Computed values

Crystal & Space group & Functional & Computed bandgap [eV] & experimental value \\
\hline
cadmium germanium arsenide (CdGeAs2) & P-4m2, No. 115 & hybrid DFT (HSE06) & 0.00 & CdGeAs2 (I-42d): band gap = 0.57 eV \\